Computed values

Li$_3$BAs$_2$Se$_8$ (space group I$\bar{4}$) | DFT-r2SCAN | ΔE$_f$: -0.4 eV/atom
Cs$_2$Ag$_2$ZrTe$_4$ (space group C222) | DFT-r2SCAN | B$_0$: 20 GPa
Mg2NiMn3O8 (space group C2/m), transition: Curie | r2SCAN fit to orders, Monte Carlo | Curie temperature from exchange parameters fitted to energies of magnetic configurations: 99 K
RbNaIn$_2$Te$_4$ (space group R$\bar{3}$m) | r2SCAN+rVV10 | mean atomic volume: 32 Å³/atom
BaZn(BF4)F3 (space group P21) | r2SCAN+rVV10 | mean atomic volume: 13 Å³/atom
CrMoF$_6$ (space group Fm$\bar{3}$m) | DFT-PBE | mean atomic volume: 16 Å³/atom
LaNi3Rh2 (space group P6/mmm) | DFT-r2SCAN | theoretical band-gap energy: 0.0 eV
BaCo2O4 (space group I-4) | r2SCAN+U | density ρ: 4.66 g/cc
LaCuOSe (space group P4/nmm) | r2SCANh | theoretical band-gap energy: 2.6 eV; vs experimental value: band gap 2.8 eV (powder, diffuse reflectance absorption edge)
Ca2Ir2Ge (space group Immm) | DFT-r2SCAN | density ρ: 8.75 g/cc | energy above the convex hull of competing phases: 73 meV per atom | E$_{coh}$ per atom: 5.10 eV/atom | total density of states (TDOS) at E$_F$: 0.53 per eV per atom
Ba$_4$GeSiO$_4$ (space group Pmn2$_1$) | PBEsol, on the structure from r2SCAN, of the electrons alone | refractive index calculated with the PBEsol functional: 2.957 | PBEsol birefringence: 0.231
NbS (space group Pnma), no spin | DFT-r2SCAN | density ρ: 6.47 g/cc | E$_{coh}$ per atom: 5.80 eV/atom | total density of states (TDOS) at E$_F$: 0.66 per eV per atom
RbMnFeF$_6$ (space group Imma) | DFT-PBE | largest local moment: 3.82 Bohr magnetons | magnetization: 0.00 T | absolute value of the spin polarization at E$_F$: 100 % | energy gain of the FM state over the most stable alternative spin configuration: -114 meV per magnetic atom
BOF (space group Cmc21) | DFT-HSE06 | theoretical band-gap energy: 9.1 eV
Fe$_4$Co$_5$Ge$_3$ (space group Pmmm) | DFT-r2SCAN | density ρ: 8.76 g/cc | energy above the convex hull of competing phases: 62 meV per atom | E$_{coh}$ per atom: 4.62 eV/atom | total density of states (TDOS) at E$_F$: 0.25 per eV per atom
V$_4$B$_5$C (space group Cmcm) | DFT-r2SCAN | mean atomic volume: 8 Å³/atom
TaNi3 (space group P4/mmm), no spin | DFT-r2SCAN | ΔE$_f$: -0.3 eV/atom
K2LiAlSb2 (space group Ibam) | DFT-PBE | mean atomic volume: 31 Å³/atom
Ba$_2$Cu$_2$ZnSe$_4$ (space group Fddd) | DFT-HSE06 | theoretical lowest direct bandgap: 1.59 eV
TmTaIr$_6$ (space group P4/mmm) | DFT-r2SCAN | density ρ: 20.31 g/cc | energy above the convex hull of competing phases: 41 meV per atom | total density of states (TDOS) at E$_F$: 0.70 per eV per atom
Hg$_3$Nb$_2$Se$_4$ (space group Imm2) | DFT-r2SCAN | ΔE$_f$: -0.7 eV/atom
Ba$_2$LuO$_3$Br (space group P4/nmm) | DFT-r2SCAN | magnetic moment per atom: 0.0 μB per atom
Cr$_3$TiO$_6$ (space group P1), gap: HSE06, wavelength: 589, thickness: 500 | r2SCAN+U with independent particles and HSE06's gap | ion-clamped dielectric constant within the independent-particle approximation (IPA): 5.61
LiRh2As (space group Fm-3m) | DFT-r2SCAN | mean atomic volume: 13 Å³/atom